{"compound": "Ge₄Ir₃", "space_group": "R3̄m, No. 166", "method": "SevenNet-l3i5 (machine-learned potential)", "volume [Å³/atom]": 17}
{"compound": "Hf₂PtS₆", "space_group": "R3̄, No. 148", "system": "fixed Hf₂PtSe₆ cell", "method": "HSE06+D3(BJ)", "calculated smallest direct gap [eV]": 2.394}
{"compound": "K2Ga2As3", "space_group": "P21/c", "system": "+2.25% uniaxial strain along [100]", "method": "GGA-PBEsol", "volume [Å³/atom]": 26, "experiment": "unstrained K2Ga2As3 (P21/c): volume 25.95 Å³/atom (diffraction)"}
{"compound": "TbTe", "space_group": "Fm-3m", "system": "-1% biaxial strain in the (110) plane", "method": "LDA (VWN)", "calculated band gap [eV]": 0.0}
{"compound": "CGaHf₂", "space_group": "R3m, No. 160", "method": "GGA-PBEsol", "mean Fermi velocity [10⁵ m/s]": 5.867}
{"compound": "Ge₂PbTe₄Tl₂", "space_group": "C2/m, No. 12", "method": "r²SCAN", "volume [Å³/atom]": 32}
{"compound": "O₄SrW", "space_group": "I4₁/amd, No. 141", "system": "fixed BaWO₄ cell", "method": "evGW0@PBEsol", "calculated band gap [eV]": 7.2}
{"compound": "Pb₃SSeSnTe₂", "space_group": "Fmm2, No. 42", "method": "HSE", "formation energy [eV/atom]": -0.4}
{"compound": "Ba₂CeO₆Pu", "space_group": "Fm3̄m, No. 225", "method": "HSE", "mean electron effective mass [m_e]": 1.48}
{"compound": "Au₃Ni₂Sr", "space_group": "P6/mmm, No. 191", "method": "LDA", "net magnetic moment [μB/atom]": 0.0}
{"compound": "Sc3Co2Al4", "space_group": "P-6", "system": "spins alternating (0001) planes", "method": "optB86b-vdW", "net magnetic moment [μB/atom]": 0.1}
{"compound": "CaCu4In", "space_group": "F-43m", "system": "+2% biaxial strain in the (110) plane", "method": "r²SCAN", "density [g/cm³]": 7.115, "mean distance to the nearest neighbour [Å]": 2.670, "shortest distance from In to its first shell of neighbours [Å]": 2.946, "longest distance from In to its first shell of neighbours [Å]": 3.158, "strain normal to the (110) plane [%]": -1.528}
{"compound": "SnBiO4", "space_group": "I-4m2", "method": "GGA-PBEsol", "formation energy [eV/atom]": -1.3}
{"compound": "LaNiO2", "space_group": "P4/mmm", "method": "r²SCAN", "remark": "doubtful", "elastic constant C44 [GPa]": 47.76, "largest spin moment on one atom [μB]": 0.932, "Poisson's ratio (Hill average)": 0.299, "longitudinal speed of sound in a polycrystal [km/s]": 5.951, "transverse speed of sound in a polycrystal [km/s]": 3.189, "elastic Debye temperature [K]": 449.5}
{"compound": "NiO₈Pt₃", "space_group": "P3̄m1, No. 164", "method": "LDA", "calculated smallest direct gap [eV]": 0.762}
{"compound": "CoNi₃", "space_group": "I4/mmm, No. 139", "method": "LDA", "net magnetic moment [μB/atom]": 0.8, "experiment": "Co0.25Ni0.75 (alloy, fcc, Fm-3m): saturation moment per atom 0.876 μB (298 K)"}
{"compound": "CdHgMgTe₄Zn", "space_group": "Pmm2, No. 25", "method": "PBEsol+D3(BJ)", "hole mass (harmonic mean over directions) [m_e]": 0.208}
{"compound": "O₂S", "space_group": "Aea2, No. 41", "system": "under 6 GPa pressure", "method": "HSE06+D3", "longest distance from S to its first shell of neighbours [Å]": 1.423, "change in volume [%]": -27.32}
{"compound": "CS2", "space_group": "Cmce", "method": "HSE06+D3", "calculated smallest direct gap [eV]": 4.252}
{"compound": "B₂Pt₃Y", "space_group": "P6/mmm, No. 191", "method": "BEEF-vdW", "volume [Å³/atom]": 14}
{"compound": "TiPt5P", "space_group": "P4/mmm", "method": "HSE", "density of states within about 0.2 eV of the Fermi level [states/eV per atom]": 0.326}
{"compound": "CdZrN2", "space_group": "I41/amd", "method": "HSE", "calculated smallest direct gap [eV]": 2.725}
{"compound": "WRu2Zn", "space_group": "Fm-3m", "method": "r²SCAN", "volume [Å³/atom]": 14}
{"compound": "F₆TiZn", "space_group": "Fm3̄m, No. 225", "system": "under 4 GPa pressure", "method": "GW (G₀W₀@r²SCAN)", "calculated smallest direct gap [eV]": 8.669}
{"compound": "B₃In₂N₅", "space_group": "I4̄m2, No. 119", "system": "under 8 GPa pressure", "method": "TASK", "remark": "doubtful", "hole mass (harmonic mean over directions) [m_e]": 0.540}
{"compound": "CeSn", "space_group": "I4₁/amd, No. 141", "method": "HSE", "remark": "doubtful: the run may have ended in a false, metastable or unconverged electronic or spin state", "formation energy [eV/atom]": -0.7}
{"compound": "Mo2S3", "space_group": "P21/m", "system": "+1.5% uniaxial strain along [010]", "method": "r²SCAN", "density of states within about 0.2 eV of the Fermi level [states/eV per atom]": 0.417}
{"compound": "AgAl₃CoPt", "space_group": "I4/mmm, No. 139", "method": "LDA", "net magnetic moment [μB/atom]": 0.1}
{"compound": "Co2Se", "space_group": "Cmcm", "method": "LDA", "remark": "doubtful: it includes the strain energy of another functional's geometry", "formation energy [eV/atom]": -0.2}
{"compound": "HgZnS2", "space_group": "P63mc", "method": "r²SCAN", "shear modulus (Hill average) [GPa]": 22.65, "Young's modulus (Hill average) [GPa]": 60.95, "elastic constant C11 [GPa]": 90.56, "elastic constant C12 [GPa]": 49.24, "elastic constant C13 [GPa]": 47.75}
{"compound": "Ca₂Cu₆P₅", "space_group": "I4/mmm, No. 139", "method": "CHGNet 0.3.0 (machine-learned potential)", "volume [Å³/atom]": 15}
{"compound": "CoPt₃", "space_group": "P4/nmm, No. 129", "method": "PET-OMat-S (machine-learned potential)", "bulk modulus [GPa]": 221}